Zr2Sn2SSe7, free-standing 2D crystal; DFT (PBEsol); E_vac − E_F: 5.86 eV
cubic ordered Hf0.75Ti0.25N (space group #221), +2% biaxial strain in the (111) plane, other dimensions held; DFT (PBEsol); DOS near E_F (about ±0.2 eV): 0.383 states/eV per atom; E(ε) − E(0): 16.87 meV atom⁻¹; average of the two in-plane principal stresses (tension taken as positive): 12.16 GPa
Ba2ScNbO6 (space group Pmm2), +2.4% biaxial strain in the (010) plane, other dimensions held; rev-vdW-DF2 (remark: doubtful); m_e*: 1.18 m0
monoclinic MnBr2 (space group #12), +1.5% shear strain between [010] and [001]; DFT (PBE); calculated band-gap energy: 1.66 eV; vs measured: MnBr2 (P-3m1): band gap 5.1 eV (film, 2 layers, 1.7 K, scanning tunnelling spectroscopy)